Simulation summary

[HSE06 hybrid DFT] In4Al2AsSb5 (P3m1), -2% biaxial strain in the (0001) plane: volume per atom = 31 Å^3/atom
[SOGGA] Ba4Sn3O10 (I4/mmm): volume per atom = 15 Å^3/atom
[PET-OMat-S+D3(BJ) (machine-learned potential)] CdHg3Zn4S8 (P3m1): volume per atom = 22 Å^3/atom
[DFT (PBEsol)] Co4Al3GaGe4 (I4mm): volume per atom = 14 Å^3/atom
[TM] L12 TaIr3, at 2 GPa: volume per atom = 15 Å^3/atom; vs measured: TaIr3 (Pm-3m) at ambient pressure: volume 14.67 Å³/atom (diffraction)
[PBEsol+D3(BJ)] Cs2LaBiS4 (P2/m): volume per atom = 29 Å^3/atom
[DFT-LDA] wurtzite magnesium selenide (P63mc), +2.25% uniaxial strain along [1-100]: volume per atom = 25 Å^3/atom
[DFT (PBEsol)] SrPbP (P4/nmm), at 4.5 GPa: volume per atom = 27 Å^3/atom
[PET-OMAD-S+D3(BJ) (machine-learned potential)] CdI2-type silicon(IV) sulfide, +1% uniaxial strain along [11-20]: volume per atom = 17 Å^3/atom; vs measured: unstrained SiS2 (I-42d): volume 21.34 Å³/atom (diffraction)
[PET-MAD-S 1.6 (machine-learned potential)] Ge7C (Amm2): volume per atom = 20 Å^3/atom
[HSE06 hybrid DFT] Y2Sc2Se3S (Pm): volume per atom = 21 Å^3/atom
[DFT-LDA] CdSiP2 (cadmium silicon diphosphide) (I-42d): volume per atom = 20 Å^3/atom
[r2SCAN meta-GGA] Ni2AuSn (Cmcm): volume per atom = 14 Å^3/atom
[HISS] TlYTe2 (R3m): volume per atom = 35 Å^3/atom
[rVV10] Sr2SCl2 (P-3m1) (remark: doubtful: it relaxed to a cell whose proportions differ from the given one's by over 8%): volume per atom = 29 Å^3/atom
[r2SCAN+D3(BJ)-ATM] NbBSe (R-3m): volume per atom = 15 Å^3/atom
[HSE06+D3] F (elemental fluorine) (R-3m), at 1.5 GPa: volume per atom = 14 Å^3/atom
[r2SCAN meta-GGA] RbAuS (Cmcm): volume per atom = 30 Å^3/atom; vs measured: volume 29.63 Å³/atom (diffraction)
[optB88-vdW] Ba2Al7Ge (P-4m2): volume per atom = 24 Å^3/atom
[DFT (PBEsol)] Cd3ZnS2Te2 (P3m1), at 3 GPa: volume per atom = 26 Å^3/atom
[DFT (PBEsol)] Fr2ZnH4 (I4/mmm): volume per atom = 18 Å^3/atom
[DFT-LDA] TaIr2 (P2/m): volume per atom = 15 Å^3/atom
[DFT (PBEsol)] Pb2Si3Ge5 (R3m): volume per atom = 25 Å^3/atom
[DFT (PBEsol)] Ca2MgIn3Zn4 (C222): volume per atom = 22 Å^3/atom